Simulation summary

With PET-OMAD-S (machine-learned potential), we obtain for the (100) surface plane of Sc2HfGe2 in No. 127 (7.1 Å film) a surface energy per unit area of 1.83 J/m².
With PBEsol, we obtain for the (110) surface plane of Pt3AuZn2 in No. 123 (6.0 Å film) (remark: doubtful) a density of states N(E) averaged over approximately E_F ± 0.2 eV of 0.384 states/eV per atom.
Calculations on a phosphorus dopant on a boron site (PB) in La2Pd6B in No. 166 (1 in 4) with r2SCAN+D3(BJ) yield an energy of substitution of -1.34 eV.
Calculations on Cd4Zn2STe5 in P1 with r²SCAN yield a length of lattice vector a of 4.441 Å, a b-axis length of 8.901 Å and a lattice constant c of 9.968 Å.
Calculations on a cadmium dopant on a magnesium site (CdMg) in SrMgTiPt2 in No. 119 (1 in 5) with r2SCAN+D3(BJ)-ATM yield a density of states N(E) averaged over approximately E_F ± 0.4 eV of 0.835 states/eV per atom.
Calculations on the (10-10) surface plane of Mg3Y3CuSi2 in No. 189 (6.2 Å film) with PBEsol yield a surface energy per unit area of 1.44 J/m².
Calculations on B8As3P5 in Cm with r2SCAN+D4 yield a reciprocal of the direction-averaged inverse hole effective mass of 0.322 m₀.
With r²SCAN, we obtain for a neutral Cr vacancy in KGaCr2O8 in C2/m (36-atom cell) a net spin magnetic moment per cell of 2 μ_B and a largest local spin magnetic moment μ_spin of 0.846 μ_B.
In the lab, SnS (orthorhombic (GeS-type, Pnma)) shows an ionisation energy of 4.87 eV ((100) face, XPS secondary cut-off). With HISS, we obtain for the (100) surface of SnS in I4/m (5.5 Å film) an ionization potential of 5.52 eV.
Calculations on Mo4Pt3Ag in Cmm2 with PBEsol yield a density of states N(E) averaged over approximately E_F ± 0.4 eV of 0.679 states/eV per atom.
Calculations on the (010) surface plane of Fe9Ge in No. 12 (6.0 Å film) with r²SCAN yield a calculated E_g of 0.00 eV.
Calculations on the (110) surface plane of Mn2ZnGa in No. 225 (6.2 Å film) with PBEsol yield a magnetization M of 1.46 μB/atom.